DFT results

HSE06 run on Ag2BeSnTe4 (space group I-4) finished: formation energy from the elements = -0.30 eV atom⁻¹
HSE06 run on SrMg14ZnO16 (strontium magnesium zinc oxide) (space group I4/mmm) finished: formation energy from the elements = -2.63 eV atom⁻¹
r2SCAN run on Ruddlesden–Popper Ba3Sn2O7 finished: formation energy from the elements = -2.55 eV atom⁻¹
r2SCAN run on AlB2-type CaGa2 finished: formation energy from the elements = -0.58 eV atom⁻¹ [experiment: CaGa2 (P63/mmc): formation enthalpy = -116 kJ/mol (give or take 0.05, at 298 K, by liquid-gallium solution calorimetry)]
r2SCAN run on Lu-Pd-In compound LuPdIn (space group P-62m) finished: formation energy from the elements = -0.86 eV atom⁻¹
r2SCAN run on La3Bi2Se (space group P-3m1) finished: formation energy from the elements = -1.61 eV atom⁻¹
r2SCAN run on CaO2 (calcium oxide) (space group I4/mmm) finished: formation energy from the elements = -2.08 eV atom⁻¹ [experiment: formation enthalpy = -652.7 kJ/mol, or -2.255 eV/atom (C11, 298.15 K)]
r2SCAN run on NdCdAsO (space group P4/nmm) finished: formation energy from the elements = -1.93 eV atom⁻¹
r2SCAN run on Pd-Sn compound Pd4Sn (space group I4/m) finished: formation energy from the elements = -0.41 eV atom⁻¹
r2SCAN run on high-temperature V3O5 (space group C2/c) finished: formation energy from the elements = -2.67 eV atom⁻¹ [experiment: V3O5 (P2/c): formation enthalpy = -462 kcal/mol, or -2.5 eV/atom (298 K)]
rev-vdW-DF2 run on BaN (barium nitride) (space group C2/m) finished: formation energy from the elements = -0.60 eV atom⁻¹
r2SCAN run on Mn-Co-Ga compound MnCoGa (space group P-3m1) finished: formation energy from the elements = -0.23 eV atom⁻¹